Calculated properties

crystal & symmetry & system & functional & remark & result & expt. \\
\hline
Co5Pd3Ga2Ge2 & Pmm2 & at 4.5 GPa & PBE & - & unit-cell edge length a 4.083 angstrom; unit-cell edge length b 5.206 angstrom; c 7.230 angstrom; D$_{calc}$ 9.711 g cm⁻³; average distance from each atom to its closest neighbor 2.396 angstrom; average distance from the Ga site to the atoms in its nearest-neighbour shell 2.536 angstrom & - \\
FeCoPtNi & Pmmm & -1% biaxial strain in the (001) plane & PBEsol & - & unit-cell edge length a 3.555 angstrom; unit-cell edge length b 3.578 angstrom; c 3.734 angstrom; D$_{calc}$ 12.88 g cm⁻³; average distance from each atom to its closest neighbor 2.522 angstrom; shortest Fe–neighbor distance in the first coordination shell 2.522 angstrom & - \\
Zn$_{3}$HgS$_{2}$Se$_{2}$ & No. 8 & uniaxial strain ∥ [100]: -0.75% & r2SCAN & - & unit-cell edge length a 26.84 angstrom; unit-cell edge length b 3.980 angstrom; c 6.976 angstrom; D$_{calc}$ 5.696 g cm⁻³; average distance from each atom to its closest neighbor 2.394 angstrom; shortest Hg–neighbor distance in the first coordination shell 2.519 angstrom & - \\
NbTa$_{3}$TiC$_{5}$ & No. 44 & uniaxial strain ∥ [001]: +0.75% & PBE & - & unit-cell edge length a 3.147 angstrom; unit-cell edge length b 4.440 angstrom; c 15.87 angstrom; D$_{calc}$ 11.14 g cm⁻³; average distance from each atom to its closest neighbor 2.215 angstrom; shortest Ta–neighbor distance in the first coordination shell 2.215 angstrom & - \\
Zn$_{2}$CdMgS$_{4}$ & No. 156 & (0001)-plane biaxial strain: -0.75% & r2SCAN & - & unit-cell edge length a 3.907 angstrom; c 13.03 angstrom; D$_{calc}$ 3.815 g cm⁻³; average distance from each atom to its closest neighbor 2.370 angstrom; shortest Mg–neighbor distance in the first coordination shell 2.412 angstrom; longest Mg bond length in the first coordination shell 2.451 angstrom & - \\
ZnAl2P2I2 & R3m & at 4 GPa & rVV10 & - & unit-cell edge length a 3.852 angstrom; c 80.60 angstrom; D$_{calc}$ 4.186 g cm⁻³; average distance from each atom to its closest neighbor 2.517 angstrom; shortest Al–neighbor distance in the first coordination shell 2.307 angstrom; longest Al bond length in the first coordination shell 2.911 angstrom & - \\
Zn$_{5}$Mg$_{3}$O$_{8}$ & No. 8 & (100)-plane biaxial strain: -2.25% & PBEsol & - & unit-cell edge length a 11.91 angstrom; unit-cell edge length b 3.188 angstrom; c 11.01 angstrom; D$_{calc}$ 4.725 g cm⁻³; average distance from each atom to its closest neighbor 1.955 angstrom; shortest Zn–neighbor distance in the first coordination shell 1.952 angstrom & - \\
Bi$_2$AlFeO$_6$ & R3 & [0001] axis strained uniaxially by +1.5% & PBEsol & not the ground state & unit-cell edge length a 5.462 angstrom; c 13.76 angstrom; D$_{calc}$ 8.362 g cm⁻³; average distance from each atom to its closest neighbor 1.993 angstrom; shortest Bi–neighbor distance in the first coordination shell 2.294 angstrom; longest Bi bond length in the first coordination shell 2.472 angstrom & - \\
InCu & No. 166 & pressurized to 5 GPa & PBE & - & unit-cell edge length a 3.097 angstrom; c 12.56 angstrom; D$_{calc}$ 8.514 g cm⁻³; average distance from each atom to its closest neighbor 2.753 angstrom; shortest In–neighbor distance in the first coordination shell 2.753 angstrom; longest In bond length in the first coordination shell 2.753 angstrom & - \\
AlScN$_{2}$ & No. 123 & (001)-plane biaxial strain: -1% & PBE & - & unit-cell edge length a 3.032 angstrom; c 4.383 angstrom; D$_{calc}$ 4.119 g cm⁻³; average distance from each atom to its closest neighbor 2.144 angstrom; shortest Sc–neighbor distance in the first coordination shell 2.144 angstrom; longest Sc bond length in the first coordination shell 2.192 angstrom & - \\
InBa$_{2}$SbSe$_{5}$ & No. 36 & (001)-plane biaxial strain: +1.5% & LDA & - & unit-cell edge length a 4.321 angstrom; unit-cell edge length b 19.04 angstrom; c 12.67 angstrom; D$_{calc}$ 5.774 g cm⁻³; average distance from each atom to its closest neighbor 2.769 angstrom; shortest Ba–neighbor distance in the first coordination shell 3.235 angstrom & InBa2SbSe5 (Cmc21): a = 4.305, b = 18.968, c = 13.034 Å (153 K, diffraction, on the paper's own axes); unstrained InBa2SbSe5 (orthorhombic): density 5.65 g/cm³ (153 K, calculated from X-ray cell) \\
MnCd$_{4}$S$_{5}$ & No. 160 & (0001)-plane biaxial strain: -2% & LDA & - & unit-cell edge length a 3.957 angstrom; c 50.20 angstrom; D$_{calc}$ 4.865 g cm⁻³; average distance from each atom to its closest neighbor 2.434 angstrom; shortest S–neighbor distance in the first coordination shell 2.319 angstrom; longest S bond length in the first coordination shell 2.488 angstrom & - \\
ZrHf$_{3}$SSe$_{7}$ & - & two-dimensional (2D) nanosheet & PBEsol & - & unit-cell edge length a 3.705 angstrom; unit-cell edge length b 12.82 angstrom; average distance from each atom to its closest neighbor 2.626 angstrom; height difference Δz between the highest and lowest atoms 3.205 angstrom & - \\
FeTe & - & sheet & PBEsol & - & unit-cell edge length a 3.566 angstrom & - \\
Ti$_{7}$HfSi$_{8}$ & No. 47 & - & PBEsol & - & unit-cell edge length a 3.642 angstrom; unit-cell edge length b 7.614 angstrom; c 8.355 angstrom; D$_{calc}$ 5.291 g cm⁻³; average distance from each atom to its closest neighbor 2.624 angstrom; shortest Si–neighbor distance in the first coordination shell 2.587 angstrom & - \\
MnP-type NiSi & - & - & PBEsol & - & unit-cell edge length a 5.080 angstrom; unit-cell edge length b 3.378 angstrom; c 5.504 angstrom; D$_{calc}$ 6.103 g cm⁻³; average distance from each atom to its closest neighbor 2.264 angstrom; shortest Ni–neighbor distance in the first coordination shell 2.264 angstrom & a = 5.182, b = 3.334, c = 5.619 Å (powder X-ray diffraction, on the paper's own axes), density 5.97 g/cm³ (orthorhombic, calculated from X-ray lattice constants) \\
La$_{2}$Na$_{2}$Si$_{3}$O$_{10}$ & No. 139 & (001)-plane biaxial strain: -1.6% & r2SCAN & - & unit-cell edge length a 3.471 angstrom; c 29.78 angstrom; D$_{calc}$ 5.258 g cm⁻³; average distance from each atom to its closest neighbor 1.882 angstrom; shortest Na–neighbor distance in the first coordination shell 2.294 angstrom; longest Na bond length in the first coordination shell 2.470 angstrom & - \\
Fe$_{4}$Pr$_{2}$Sr$_{6}$O$_{15}$ & No. 5 & - & PBE+U & - & unit-cell edge length a 18.61 angstrom; unit-cell edge length b 5.995 angstrom; c 7.965 angstrom; β (conventional cell) 90.20 degrees & - \\
Ga6As3PSb2 & P1 & - & PBEsol & - & unit-cell edge length a 7.066 angstrom; unit-cell edge length b 7.066 angstrom; c 7.068 angstrom; D$_{calc}$ 5.288 g cm⁻³; average distance from each atom to its closest neighbor 2.444 angstrom; shortest As–neighbor distance in the first coordination shell 2.441 angstrom & - \\
ZrHfO$_{4}$ & No. 119 & - & PBEsol & - & unit-cell edge length a 3.991 angstrom; c 10.59 angstrom; D$_{calc}$ 6.570 g cm⁻³; average distance from each atom to its closest neighbor 2.060 angstrom & - \\
Sn$_{3}$TiSe$_{8}$ & No. 164 & - & PBE+D3(BJ) & - & unit-cell edge length a 3.767 angstrom; c 23.82 angstrom; D$_{calc}$ 5.876 g cm⁻³; average distance from each atom to its closest neighbor 2.685 angstrom & - \\
La2O2Te & I4/mmm & - & PBE & - & unit-cell edge length a 4.136 angstrom; c 13.19 angstrom; D$_{calc}$ 6.436 g cm⁻³; average distance from each atom to its closest neighbor 2.632 angstrom; shortest Te–neighbor distance in the first coordination shell 3.601 angstrom; longest Te bond length in the first coordination shell 4.496 angstrom & a = 4.12, c = 13.1 Å (tetragonal) \\
IrAgCuIn & Pmmm & - & r2SCAN & - & unit-cell edge length a 3.833 angstrom; unit-cell edge length b 3.935 angstrom; c 4.163 angstrom; D$_{calc}$ 12.65 g cm⁻³; average distance from each atom to its closest neighbor 2.747 angstrom; shortest Ir–neighbor distance in the first coordination shell 2.747 angstrom & - \\
LiNbO3 & Pm-3m & - & PBEsol & - & unit-cell edge length a 3.924 angstrom; D$_{calc}$ 4.064 g cm⁻³; average distance from each atom to its closest neighbor 2.124 angstrom; d$_{min}$(Nb–any atom) 1.962 angstrom & LiNbO3 (point group 3m, R3c): density 4.7 g/cm³ (single crystal) \\